Crystal & Symmetry & System & Theory & Remark & Result & experiment \\
\hline
magnesium titanium trioxide & No. 12 & neutral O-site vacancy (V$_{\mathrm{O}}$) (5-fold site), 30-atom cell & HSE06 & - & calculated widest gap near the Fermi level 2.913 eV; calculated gap between filled and empty levels 1.425 eV & undoped MgTiO3 (geikielite, R-3): band gap 3.7 eV \\
Sc$_{2}$In(11$\bar{2}$0) surface & No. 194 & 10.0 Å film & PBEsol & - & work function 3.84 eV & - \\
alpha-cristobalite GeO2 & P41212 & (001) surface, 11.0 Å film & PBE & - & ionization potential 8.08 eV & - \\
CoMnN$_{2}$(11$\bar{2}$0) surface & No. 160 & 8.9 Å film & PBEsol & doubtful & surface energy 1.55 J/m2 & - \\
RbLaCl$_{4}$ & No. 166 & - & PBE+D3(BJ) & - & bulk modulus 26 GPa & - \\
HfPt3S3Se5 & Pm & sheet, 2 layers & LDA & doubtful & ionization potential 5.54 eV & - \\
rutile manganese(IV) oxide & - & neutral O-site vacancy (V$_{\mathrm{O}}$), 24-atom cell & LDA & - & density of states within about 0.4 eV of the Fermi level 0.324 states/eV per atom; net spin moment of the cell 0.099 μB; largest spin moment on one atom 3.211 μB & - \\
Ir$_{2}$PtNiSi$_{4}$ & No. 6 & Ga at the Si position (Ga$_{\mathrm{Si}}$) (site 4 of 4), 6.25% Ga & PBE & - & lattice constant a 5.440 Å; lattice constant b 3.474 Å; lattice constant c 6.064 Å; mean distance from the doped site to its 8 nearest neighbours 2.620 Å; change in volume per atom 0.661 % & - \\
CdZn & P-6m2 & (11-20) surface, 7.3 Å film & PW91 & - & work function 4.08 eV & - \\
HInO$_{2}$(100) surface & No. 31 & 4.9 Å film & PBE & - & ionization potential 6.06 eV & - \\
Sr$_{2}$TiSnO$_{6}$ & No. 87 & neutral O-site vacancy (V$_{\mathrm{O}}$) (4-fold site), 30-atom cell, from the pure elements & r2SCAN+D3(BJ) & doubtful: it includes the strain energy of another functional's geometry & formation energy 4.36 eV & - \\
rutile HfO2 & P42/mnm & (001) surface, 8.1 Å film & PW91 & - & electron affinity 2.12 eV & HfO2 (phase not stated): electron affinity 2.5 eV \\
M'-yttrium orthotantalate(010) surface & - & 5.4 Å film & HSE06@PBE & - & calculated smallest direct gap 6.636 eV & bulk YTaO4 (C2/c): optical gap 5.0 eV (single crystal, absorption edge from Tauc plots of polarized transmittance) \\
2H-gallium monoarsenide(10$\bar{1}$0) surface & - & 10.3 Å film & PBEsol & - & electron affinity 3.80 eV & GaAs (F-43m): electron affinity 4.07 eV (p-type) \\
Ge$_{2}$STe & No. 8 & C at the Ge position (C$_{\mathrm{Ge}}$) (site 1 of 2), 1 in 18 & PBEsol & - & substitution energy 4.25 eV & - \\
InGaBi$_{2}$ & No. 115 & Zn at the Ga position (Zn$_{\mathrm{Ga}}$), 25% Zn & LDA & - & density of states within about 0.4 eV of the Fermi level 0.379 states/eV per atom & - \\
alpha-quartz silicon(IV) oxide(0001) surface & No. 154 & 9.1 Å film & HSE06@PBE & - & ionization potential 9.76 eV & SiO2 (amorphous): ionisation energy 9.4 eV \\
HfZrTi$_{2}$O$_{8}$ & No. 8 & vanadium at the Ti position (site 1 of 2), 1 in 6 & HSE06 & doubtful & calculated widest gap near the Fermi level 3.018 eV & - \\
InGaAsSb(11$\bar{2}$0) surface & No. 156 & 4.4 Å film & PBE+D4 & - & electron affinity 3.64 eV & - \\
GaAlO$_{3}$ & - & (100)-cut slab, about 12 Å thick (on the ordered crystal's own axes) & HSE06@PBE & - & calculated band gap 4.74 eV & - \\
NaLiTa2O6 & R3 & - & PBEsol & - & static dielectric constant 17.1 & - \\
AgIn(11$\bar{2}$0) surface & No. 187 & 6.5 Å film & WC & - & work function 4.03 eV & - \\
Sc3Al2N5 & C2/m & - & r2SCAN & - & volume 10.2 Å³/atom & - \\
TiNbSi$_{4}$(110) surface & No. 22 & 8.4 Å film & LDA & - & density of states within about 0.2 eV of the Fermi level 0.490 states/eV per atom & - \\